VBrCl (space group Cm), +1% uniaxial strain along [100] by HSE06 -> magnetic moment 0.00 μB/atom
GeSb$_{2}$STe$_{3}$, ultrathin sheet by GLLB-SC -> computed energy band gap 0.82 eV
BiIn2GaO6 (space group R3) by r2SCAN -> computed energy band gap 2.40 eV
Ti2CN (space group P4/mmm), +2% uniaxial strain along [100], other dimensions held by PBEsol -> electronic DOS g(E$_{F}$) 0.316 states/eV per atom, Fermi velocity averaged over the Fermi surface 6.004 10⁵ m/s, strain energy E$_{s}$ 6.295 meV atom⁻¹, σ$_{uniaxial}$ (tensile > 0) 10.50 GPa
Y$_{3}$GaP$_{4}$ (space group P3m1), under an applied pressure of 8 GPa by PET-MAD-S 1.6 (machine-learned potential) -> cell volume per atom 24.1 A^3/atom
MoVN$_{2}$ (space group P4/mmm) by WC -> Fermi velocity averaged over the Fermi surface 4.390 10⁵ m/s
Co$_{3}$NiSi$_{8}$ (space group Pm$\bar{3}$m), under an applied pressure of 16 GPa by PBE -> average DOS within approximately ±0.4 eV of the Fermi level 0.273 states/eV per atom
BaSb$_{2}$ (space group Cmmm) by SCAN (remark: doubtful: it includes the strain energy of another functional's geometry) -> structural energy difference relative to the P21/m form 55.22 meV atom⁻¹
indium nitride (InN), under an applied pressure of 3 GPa by r2SCAN -> Hill-averaged shear modulus G$_{H}$ 55.55 GPa, VRH-averaged elastic modulus E 148.7 GPa, stiffness matrix element C11 235.6 GPa, stiffness matrix element C12 125.2 GPa, stiffness matrix element C13 105.6 GPa, stiffness matrix element C33 239.4 GPa; vs lab value: InN (P63mc): C11 = 225 GPa (film, grazing-incidence inelastic x-ray scattering), C13 = 108 GPa (film, grazing-incidence inelastic x-ray scattering), C33 = 265 GPa (film, grazing-incidence inelastic x-ray scattering); InN (wurtzite, P63mc) at ambient pressure: C12 = 104 GPa (300 K)
Al$_{2}$TaNbS$_{8}$ (space group C2) by PBEsol -> cell volume per atom 24.6 A^3/atom
cubic perovskite cesium tin iodide by r2SCAN -> cell volume per atom 48.7 A^3/atom; vs lab value: CsSnI3 (Pnma): volume = 43.59 Å³/atom (300 K, diffraction)
W$_{4}$SeTe$_{7}$ (space group Pm) by MACE-MPA-0 (machine-learned potential) (remark: doubtful: it includes the strain energy of another functional's geometry) -> ΔH$_{f}$ -0.15 eV atom⁻¹
platinum ditelluride (PtTe$_{2}$) (space group P$\bar{3}$m1), +1% uniaxial strain parallel to [0001] by LDA+SOC -> computed energy band gap 0.00 eV; vs lab value: PtTe2 (layered 1T, P-3m1): band gap = 0.5 eV (monolayer, scanning tunneling spectroscopy)
murdochite-type Ni6MnO8 (space group Fm-3m), -0.5% uniaxial strain along [110] by PBE (remark: not the ground state) -> average DOS within approximately ±0.4 eV of the Fermi level 0.482 states/eV per atom, spin polarization around the Fermi energy -12.96 %, highest spin magnetic moment among all atomic sites 2.738 μB, strain energy E$_{s}$ 0.137 meV atom⁻¹, σ$_{uniaxial}$ (tensile > 0) -0.672 GPa
SnZrHfO6 (space group P3m1), pressure: 15 GPa by PBE -> cell volume per atom 10.5 A^3/atom
Te$_{2}$MoO$_{9}$ (space group P$\bar{3}$m1) by PET-OMat-S (machine-learned potential) -> cell volume per atom 13.9 A^3/atom
ThOs2Si2 (space group I4/mmm), +3% uniaxial strain along [001], other dimensions held by SevenNet-0 (machine-learned potential) (remark: without LO-TO splitting) -> top zone-centre optical mode 320 cm^-1
TaW$_{3}$S$_{4}$Se$_{4}$ (space group P3m1) by rev-vdW-DF2 (remark: doubtful) -> average DOS within approximately ±0.4 eV of the Fermi level 0.196 states/eV per atom
SnZnO$_{2}$ (space group P3m1) by RPBE+U -> directional harmonic mean hole mass ⟨1/m$_{h}$*⟩⁻¹ 2.461 m_0
Sn4C3Ge (space group P3m1) by rVV10 -> cell volume per atom 19.7 A^3/atom
VTaC$_{2}$ (space group R$\bar{3}$m), +1% biaxial strain parallel to (0001) by PBE -> average DOS within approximately ±0.2 eV of the Fermi level 0.440 states/eV per atom, Fermi velocity averaged over the Fermi surface 4.694 10⁵ m/s, strain energy E$_{s}$ 3.960 meV atom⁻¹, mean biaxial stress (tension positive) 6.246 GPa
hcp Cd (space group P63/mmc), +2% biaxial strain in the (0001) plane by PBE -> lowest optical-branch frequency at the BZ center (negative for an imaginary mode) 34.02 cm^-1
Zr$_{2}$SiGe (space group Pmmm) by r2SCAN -> ΔH$_{f}$ -0.60 eV atom⁻¹
brownmillerite barium indate by PBEsol -> cell volume per atom 16.8 A^3/atom; vs lab value: volume = 16.97 Å³/atom (diffraction)